We ran PBE on TiCo2PtSi4 (space group Pm) (-2% uniaxial strain along [100]) and found that its longest center-to-vertex distance in the Pt coordination polyhedron is 2.905 Å and its avg. transverse strain εT is 1.089 %.

In the lab, unstrained NbP (non-centrosymmetric body-centred tetragonal (NbAs type), I41md) shows a highest zone-centre phonon of 389.2 cm⁻¹ (single crystal, 300 K, polarized micro-Raman). When niobium phosphide (space group I4_1md) ((110) biaxial strain, ε = -3%) is calculated with SevenNet-0 (machine-learned potential) (remark: without LO-TO splitting), the highest optical phonon frequency at Γ is 348 1/cm.

When KVO2S (space group P4mm) is calculated with PET-OMat-S (machine-learned potential) (remark: without LO-TO splitting), the highest optical phonon frequency at Γ is 511 1/cm.

We ran optB88-vdW on ordered GaSe0.5S0.5 (space group P-6m2) and found that its calculated smallest valence-to-conduction band gap at the same k-point is 0.998 eV.

We ran HSE06@PBE on Ag4BN2Cl (space group P4/mmm) and found that its calculated E_gap is 1.1 eV.

When 1T-TiS2 (space group P-3m1) (+1% biaxial strain in the (0001) plane) is calculated with rev-vdW-DF2 (remark: without LO-TO splitting), the highest optical phonon frequency at Γ is 364 1/cm.

We ran r2SCAN on Ag5AuSn2 (space group Pmm2) and found that its electronic DOS in a window of about ±0.2 eV centered on the Fermi energy is 0.284 states/eV per atom.

We ran PET-OMat-S (machine-learned potential) on Al2Cu (space group P-3m1) (+2% biaxial (0001) strain at constant perpendicular cell length) (remark: without LO-TO splitting) and found that its highest optical phonon frequency at Γ is 325 1/cm.

When InGa2Sb3 (space group P3m1) is calculated with PET-OMAD-S (machine-learned potential), the formation energy per atom is -0.1 eV per atom.

In experiments on LiInS2 (orthorhombic wurtzite-type (beta-NaFeO2 type), Pna21), the band gap is 3.72 eV (single crystal, 80 K, optical absorption edge). When lithium thioindate (space group P3m1) is calculated with HSE06, the calculated smallest valence-to-conduction band gap at the same k-point is 1.547 eV.

When TaNbN2 (space group C2) is calculated with MACE-MPA-0 (machine-learned potential), the formation energy per atom is -1.1 eV per atom.

We ran PBE on In5S5Cl (space group P2_1/m) ((001) biaxial strain, ε = +2.25%) (remark: doubtful: the k-points may have missed a band edge, or a crossing of bands) and found that its directional harmonic mean hole mass ⟨1/mh*⟩⁻¹ is 1.034 m_0.

We ran r2SCAN on Mn2PdPtNi4 (space group Pmm2) and found that its electronic DOS in a window of about ±0.2 eV centered on the Fermi energy is 0.531 states/eV per atom, its spin polarization around the Fermi energy is -25.76 % and its largest atomic spin magnetic moment is 3.844 μ_B.

When Co2PtNiSi4 (space group Pm) is calculated with SevenNet-0 (machine-learned potential), the formation energy per atom is -0.6 eV per atom.

We ran PBEsol on Li3TaSe2Te2 (space group Cmm2) and found that its formation energy per atom is -0.8 eV per atom.

We ran PBE on Ta2W3CN4 (space group I4/mmm) and found that its electronic DOS in a window of about ±0.2 eV centered on the Fermi energy is 0.254 states/eV per atom.